Computed values

crystal & symmetry & system & theory & remark & result & measured \\
\hline
Nb3Al5 & Pmmm & +1.5% biaxial strain in the (001) plane, other dimensions held & GGA-PBEsol & - & D(E) averaged from about 0.2 eV below to about 0.2 eV above E$_F$ 0.543 states/eV per atom; direction-averaged in-plane stress σ$_{ip}$ (positive for tension) 4.444 GPa & - \\
RuNbO4 & Cmmm & +2.4% biaxial strain in the (001) plane & GGA-PBE & - & D(E) averaged from about 0.2 eV below to about 0.2 eV above E$_F$ 0.514 states/eV per atom; spin polarisation near the Fermi level -42.55 %; largest local spin magnetic moment μ$_{spin}$ 0.870 μB; elastic strain energy 12.70 meV/atom; direction-averaged in-plane stress σ$_{ip}$ (positive for tension) 7.616 GPa & - \\
YIr2Si2 & I4/mmm & at 9 GPa & DFT-LDA & - & V/N 15.2 A^3/atom & YIr2Si2 (P4/nmm) at ambient pressure: volume = 16.12 Å³/atom (293 K, diffraction) \\
rhombohedral Li$_2$BiNbO$_6$ & R3 & under biaxial strain of -0.5% in the (0001) plane & GGA-PBEsol & - & CBM effective mass 0.75 m_0 & - \\
trigonal MgCd$_2$SeTe$_2$ & P3m1 & -2.4% [1$\bar{1}$00] uniaxial strain & GGA-PBEsol & - & calculated band-gap energy 0.72 eV & - \\
tetragonal Mg$_7$La & P4/mmm & - & SevenNet-l3i5 (machine-learned potential) & without LO-TO splitting & maximum zone-center phonon frequency (no LO-TO splitting) 204 cm^-1 & - \\
rocksalt niobium(III) nitride & - & - & GGA-PBE & - & incompressibility 306 GPa & bulk modulus = 348 GPa \\
tetragonal Hf$_2$ZrTiO$_8$ & P$\bar{4}$2m & +1.5% [100] uniaxial strain & GGA-PBEsol & doubtful & CBM effective mass 2.13 m_0 & - \\
Ge2As2Te5 & P-3m1 & at 1 GPa & GW (G₀W₀@PBE) & - & calculated direct gap E$_g$,dir 0.317 eV & - \\
cubic Sc$_6$InSnC$_2$ & Fm$\bar{3}$m & -2% [110] uniaxial strain & GGA-PBE & - & calculated band-gap energy 0.00 eV & - \\
orthorhombic TiPdSi & F222 & - & r2SCAN meta-GGA & doubtful: it includes the strain energy of another functional's geometry & formation energy per atom -0.40 eV per atom & - \\
GeSSe & P3m1 & - & PBE+D3(BJ) & doubtful & C$_{11}$ 98.46 GPa & - \\
Ag2PbSnTe4 & I-4 & -0.8% biaxial strain in the (001) plane & GGA-PBE & - & V/N 38.3 A^3/atom & - \\
ZnBi & Pbca & +1.6% biaxial strain in the (001) plane, other dimensions held & DFT-LDA & - & D(E) averaged from about 0.4 eV below to about 0.4 eV above E$_F$ 0.147 states/eV per atom & - \\
tetragonal lutetium orthotantalate & P$\bar{4}$m2 & at p = 4.5 GPa & GGA-PBE & - & V/N 11.1 A^3/atom & LuTaO4 (P2/c) at ambient pressure: volume = 11.92 Å³/atom (diffraction) \\
orthorhombic Sc$_2$InN$_3$ & Immm & -1% [010] uniaxial strain & DFT-LDA & doubtful & m$_h$* (harmonic average over directions) 0.475 m_0 & - \\
cubic ZrPtSi & F$\bar{4}$3m & - & GGA-PBEsol & - & lowest q = 0 optical phonon frequency ν$_{opt}$ (minus sign if imaginary) 213.5 cm^-1 & - \\
rhombohedral Pb$_2$SSe & R$\bar{3}$m & under biaxial strain of +3% in the (0001) plane & GGA-PBEsol & - & ε$_⊥$ (normal to the (0001) plane) -3.322 % & - \\
hexagonal InGaS$_2$ & P6$_3$mc & - & GW (G₀W₀@PBE) & - & calculated band-gap energy 1.91 eV & - \\
cubic MgIn$_3$ & Pm$\bar{3}$m & - & GGA-PBE & - & D(E) averaged from about 0.2 eV below to about 0.2 eV above E$_F$ 0.375 states/eV per atom; Fermi-surface average of v$_F$ 13.13 10⁵ m/s & - \\
monoclinic diarsenic triselenide & C2/m & - & r2SCAN+D3(BJ) & - & V/N 24.0 A^3/atom & volume = 23.13 Å³/atom (diffraction) \\
hexagonal TaNbVN$_3$ & P$\bar{6}$m2 & P$\bar{6}$m2 configuration, 0% heteroatomic pairs & RPBE & doubtful: it includes the strain energy of another functional's geometry & energy difference ΔE with respect to the P3m1 ordered configuration 0.256 meV/atom & - \\
orthorhombic As$_3$N$_5$ & Imm2 & under biaxial strain of -2.4% in the (100) plane & r2SCAN meta-GGA & - & V/N 10.8 A^3/atom & - \\
monoclinic K$_2$Na$_3$Ag$_3$Se$_4$ & Cm & under biaxial strain of +2% in the (001) plane & PET-OMat-S+D3(BJ) (machine-learned potential) & - & elastic strain energy 3.084 meV/atom; direction-averaged in-plane stress σ$_{ip}$ (positive for tension) 0.901 GPa & - \\
rhombohedral MgZnO$_2$ & R3m & - & GGA-PBE & - & V/N 12.4 A^3/atom & - \\
Ti5FeSn3 & P63/mcm & - & GGA-PBE & - & net magnetic moment μ 0.00 μB per atom & - \\
trigonal V$_2$W$_2$Se$_7$Te & P3m1 & - & PBE+D3(BJ) & - & D(E) averaged from about 0.4 eV below to about 0.4 eV above E$_F$ 0.329 states/eV per atom; spin polarisation near the Fermi level -23.82 %; largest local spin magnetic moment μ$_{spin}$ 0.865 μB & - \\
alpha-cristobalite-like CO2 & P41212 & - & DFT-LDA & - & incompressibility 145 GPa & CO2 (I, Pa-3): bulk modulus = 6 GPa (high-pressure phase, zero-pressure value) \\
orthorhombic InGa$_2$P$_3$ & Imm2 & - & PET-MAD-S 1.6 (machine-learned potential) & - & formation energy per atom -0.46 eV per atom & - \\
monoclinic KLaSiS$_4$ & P2$_1$/m & - & mBJ & - & calculated direct gap E$_g$,dir 2.955 eV & - \\
Zn2Hg6SeSTe6 & R3m & - & PET-OMat-S (machine-learned potential) & - & C$_{44}$ 10.85 GPa; Hill-averaged Poisson ratio 0.332; polycrystalline longitudinal sound velocity 2.829 km/s; transverse sound velocity v$_t$ of the polycrystalline aggregate 1.419 km/s; θ$_D$ from the mean sound velocity 147.9 K & - \\
monoclinic Y$_2$TaNbO$_8$ & C2 & +2.4% [100] uniaxial strain & HSE06@PBE & - & calculated band-gap energy 5.71 eV & - \\